{"compound": "orthorhombic BaCu2HfSe4 (001)", "space_group": "I222", "system": "12.7 Å thick", "method": "PBEsol", "specific surface energy [J/m^2]": 0.23}
{"compound": "hexagonal BaGa4Mg6", "space_group": "P-6m2", "system": "neutral antisite Mg on the Ga sublattice (9-fold site), 33-atom supercell, referenced to the pure elements", "method": "PET-MAD-S 1.6 (machine-learned potential)", "E_form [eV]": 1.61}
{"compound": "Nb3Zr3GeSi2", "space_group": "P-62m", "method": "PBEsol+DMFT", "maximum dynamically screened moment of a d shell in the paramagnetic state [μB]": 0.108, "largest instantaneous d-shell magnetic moment [μB]": 1.724, "ratio of the quasiparticle effective mass to the band mass": 1.067}
{"compound": "orthorhombic MoS8Ta2W", "space_group": "Imm2", "method": "rVV10", "electronic DOS in a window of about ±0.4 eV centered on the Fermi energy [states/eV per atom]": 0.361}
{"compound": "trigonal Ag2S2Sr (0001)", "space_group": "P-3m1", "system": "20.7 Å thick", "method": "LAK", "calculated VBM–CBM gap [eV]": 1.44}
{"compound": "tetragonal BMg2Pt6", "space_group": "P4/mmm", "system": "neutral Ar interstitial, 36-atom supercell, referenced to the pure elements", "method": "HSE06", "remark": "doubtful: it includes the strain energy of another functional's geometry", "E_form [eV]": 6.57}
{"compound": "Ba3Zr2TaO9", "space_group": "P-3m1", "system": "Cl substituting for O (next to 2 Zr), 1 in 18", "method": "v2-sregTM", "electronic DOS in a window of about ±0.4 eV centered on the Fermi energy [states/eV per atom]": 0.221}
{"compound": "monoclinic Cu3Pd2Y2", "space_group": "C2/m", "method": "rev-vdW-DF2", "remark": "doubtful: it includes the strain energy of another functional's geometry", "enthalpy of formation [eV atom⁻¹]": -0.53}
{"compound": "monoclinic Bi4GeSnTe8", "space_group": "P2/m", "system": "two-dimensional (2D) nanosheet, number of layers: 1", "method": "HSE06", "electron band mass [m₀]": 0.11}
{"compound": "quadruple perovskite SrFe4Cu3O12", "space_group": "Im-3", "system": "neutral O vacancy, 40-atom cell, from the pure elements", "method": "BEEF-vdW", "remark": "doubtful: it includes the strain energy of another functional's geometry", "E_form [eV]": 2.42}
{"compound": "NbPd3Zn2", "space_group": "P4/mmm", "system": "Ti substituting for Nb, 1 in 4", "method": "HSE06", "electronic DOS in a window of about ±0.4 eV centered on the Fermi energy [states/eV per atom]": 0.326}
{"compound": "orthorhombic Co6Ni6PdPt3", "space_group": "Fmm2", "method": "PET-OMat-S (machine-learned potential)", "polycrystalline shear wave velocity [km s⁻¹]": 2.820, "θD from the mean sound velocity [K]": 406.7}
{"compound": "rhombohedral caesium calcium iodide (CsCaI3)", "space_group": "R-3c", "system": "neutral I interstitial, cell size N_atoms = 30", "method": "r2SCAN", "net magnetic moment of the simulation cell (spin only) [μB]": 1}
{"compound": "orthorhombic AsSZr", "space_group": "Immm", "method": "r2SCAN", "lattice parameter a [Å]": 3.644, "b lattice parameter [Å]": 5.109, "unit cell dimension c [Å]": 12.48, "density ρ [g/cm³]": 5.665, "⟨dNN⟩ [Å]": 2.542, "smallest interatomic separation [Å]": 2.422}
{"compound": "Hf2VS6", "space_group": "R-3", "system": "sheet, 1 layer", "method": "HSE06+D3(BJ)", "largest single-site spin moment (m_max) [μB]": 1.045}
{"compound": "rhombohedral Sc8SeSi3Te4", "space_group": "R-3m", "method": "HSE06", "electronic DOS in a window of about ±0.4 eV centered on the Fermi energy [states/eV per atom]": 0.271}
{"compound": "tetragonal Ag4Ga3La2Zn", "space_group": "P-4m2", "method": "EV93", "electronic DOS in a window of about ±0.4 eV centered on the Fermi energy [states/eV per atom]": 0.655}
{"compound": "orthorhombic Ba3BrInSe4", "space_group": "Fmmm", "system": "Sb dopant on a Se site, substituted fraction x = 1/16", "method": "r2SCAN+D3(BJ)", "remark": "doubtful", "calculated maximum bandgap in the neighbourhood of the Fermi energy [eV]": 0.953}
{"compound": "trigonal CaCu2Ge2Y", "space_group": "P-3m1", "system": "neutral antisite Cu on the Ge sublattice, cell size N_atoms = 24", "method": "PBEsol", "electronic DOS in a window of about ±0.4 eV centered on the Fermi energy [states/eV per atom]": 0.477}
{"compound": "tetragonal Cu4Te4Ti", "space_group": "I-42m", "method": "PBEsol", "remark": "doubtful", "directional harmonic mean hole mass ⟨1/mh*⟩⁻¹ [m₀]": 0.809}
{"compound": "gadolinium orthoaluminate perovskite", "space_group": "Pnma", "system": "Dy dopant on a Gd site, dopant: Dy, 25%", "measured": "undoped GdAlO3 (Pnma): optical gap = 7.08 eV (host exciton energy)", "method": "PBEsol", "calculated maximum bandgap in the neighbourhood of the Fermi energy [eV]": 1.573, "calculated energy separation between the highest filled and lowest empty states [eV]": 0.184}
{"compound": "monoclinic Al3C3Hf4Nb2", "space_group": "C2/c", "method": "r2SCAN", "enthalpy of formation [eV atom⁻¹]": -0.76}
{"compound": "stishovite (silicon(IV) oxide)", "measured": "shear modulus = 228 GPa (Brillouin scattering), Young's modulus = 536.16 GPa (stishovite, 298 K, isotropic aggregate average from single-crystal elastic constants), C11 = 453 GPa (stishovite (rutile structure), 298 K), C12 = 211 GPa (stishovite (rutile structure), 298 K), C13 = 203 GPa (stishovite (rutile structure), 298 K), C33 = 776 GPa (stishovite (rutile structure), 298 K)", "method": "r2SCAN", "modulus of rigidity (Hill average) [GPa]": 228.1, "aggregate Young's modulus Y (VRH) [GPa]": 550.3, "stiffness matrix element C11 [GPa]": 457.5, "stiffness matrix element C12 [GPa]": 205.9, "stiffness matrix element C13 [GPa]": 194.1, "stiffness matrix element C33 [GPa]": 768.1}
{"compound": "monoclinic Mo4ReS9Te", "space_group": "Cm", "method": "HSE06+D3(BJ)", "enthalpy of formation [eV atom⁻¹]": -0.86}